Calculated properties

According to PBE+D3(BJ), Mo2S2SeTe in P3m1 (uniaxial [0001] strain of -2%) (remark: without LO-TO splitting) has a highest phonon wavenumber at q = 0 (without LO–TO splitting) of 445 cm^-1. At the PBE+D3(BJ) level, HfNbSn2S8 in Cm (-1% equibiaxial strain in (100)) shows a cell length a of 23.73 Å, a b-axis lattice constant of 3.537 Å, a cell length c of 6.346 Å, a calculated density of 4.946 g/cm^3, an avg. NN distance rNN of 2.506 Å and a shortest Hf–X distance (X in the first shell) of 2.521 Å. At the vdW-DF level, TaWSe4 in C2/m (uniaxial [001] strain of +3%) (remark: doubtful) shows a near-Fermi-level density of states (DOS, window half-width ≈ 0.4 eV) of 0.454 states/eV per atom. According to PET-OMat-S+D3(BJ) (machine-learned potential), ZrHf2S4Se2 in P3m1 has a C44 of 14.80 GPa and a Poisson's ratio (Voigt–Reuss–Hill average) of 0.221. At the rigid-ion Morse (force field) level, argutite (GeO2) (uniaxial [001] strain of -4.5%) shows a strain energy Es of 31.54 meV per atom and a stress along the uniaxial loading direction (positive for tension) of -24.72 GPa. At the BLYP level, cubic perovskite CsCdBr3 in Pm-3m shows a mean atomic volume of 37.8 Å³ per atom. Experiment gives CsCdBr3 (Pm-3m) a volume of 30.28 Å³/atom (diffraction). At the optB88-vdW level, NbWS3Se in C2/m shows a calculated energy gap of 0.00 eV. According to MACE-MPA-0 (machine-learned potential), Co2NiCu in Pmm2 (-2.4% equibiaxial strain in (001)) has a mean atomic volume of 10.8 Å³ per atom. At the PET-OMAD-S (machine-learned potential) level, TaSiC2 in P6_3mc shows a polycrystalline shear modulus in the Voigt-Reuss-Hill approximation of 89.53 GPa, a modulus of elasticity (Hill average) of 234.2 GPa, a C11 of 359.8 GPa, a C12 of 111.8 GPa, a C13 of 130.9 GPa and a C33 of 366.0 GPa. According to PBE+D4, a sheet of Ga4TeSe2S has a me* of 0.20 m0. At the GGA-PBEsol level, In6S7 in P2_1/m (under 6 GPa) shows a cell length a of 8.831 Å, a b-axis lattice constant of 3.772 Å, a cell length c of 16.25 Å, a calculated density of 5.715 g/cm^3 and an avg. NN distance rNN of 2.561 Å. Measurements on In6S7 (P21/m) find a = 9.088 Å (on the paper's own axes). According to MACE-MPA-0 (machine-learned potential), Ta4CoAl7 in Imm2 (remark: without LO-TO splitting) has a highest phonon wavenumber at q = 0 (without LO–TO splitting) of 343 cm^-1.